First-principles data

1. ZnCdSiO<sub>4</sub> (Imma, orthorhombic): PBEsol volume 11 Å³ per atom
2. LuScO<sub>3</sub> (P3m1, trigonal): revPBE volume 12 Å³ per atom
3. TiOCl (Pmmn, orthorhombic), -3% biaxial strain in the (001) plane: LDA volume 15 Å³ per atom; vs expt.: unstrained TiOCl (Pmmn): volume = 17.06 Å³/atom (diffraction)
4. ZrSi<sub>2</sub>GeO<sub>8</sub> (P-1, triclinic): rigid-ion Morse (force field) volume 10 Å³ per atom
5. PbSi<sub>5</sub>C<sub>2</sub>Ge<sub>4</sub> (Cm, monoclinic): GFN1-xTB (tight binding) volume 20 Å³ per atom
6. Mg2SnSiO6 (R3), +1.2% uniaxial strain along [0001]: PBE volume 10 Å³ per atom
7. Ge2SiN4 (P21/m), +2% uniaxial strain along [001]: PBE volume 12 Å³ per atom
8. β-NaS (P6<sub>3</sub>/mmc, hexagonal), +3% biaxial strain in the (0001) plane: PBEsol volume 23 Å³ per atom; vs expt.: unstrained NaS (R-3m): volume = 26.23 Å³/atom (diffraction)
9. CrSe<sub>2</sub> (P-3m1, trigonal), +0.75% biaxial strain in the (0001) plane: rev-vdW-DF2 volume 20 Å³ per atom
10. ordered In<sub>0.75</sub>Ga<sub>0.25</sub>Se (P3m1, trigonal): MACE-MPA-0+D3(BJ) (machine-learned potential) volume 29 Å³ per atom
11. Cd<sub>8</sub>S<sub>4</sub>Se<sub>3</sub>Te (Pm, monoclinic), +2% uniaxial strain along [001]: Stillinger-Weber (force field) volume 27 Å³ per atom
12. Ta5TiC3N3 (Imm2): PBEsol volume 12 Å³ per atom
13. Cd<sub>2</sub>PI (P3m1, trigonal), -0.8% biaxial strain in the (0001) plane: rev-vdW-DF2 volume 32 Å³ per atom
14. orthorhombic ZnGeN2 (Pna21), +3% biaxial strain in the (001) plane: PET-OMat-S (machine-learned potential) volume 12 Å³ per atom; vs expt.: unstrained ZnGeN2 (Pna21): volume = 11.40 Å³/atom (diffraction)
15. Pb<sub>2</sub>Ni<sub>3</sub>S<sub>2</sub> (R-3m, rhombohedral): AM05+U volume 16 Å³ per atom; vs expt.: volume = 17.51 Å³/atom (diffraction)
16. Ta<sub>5</sub>TiHf<sub>4</sub>Si<sub>6</sub> (P3, trigonal): PBEsol volume 17 Å³ per atom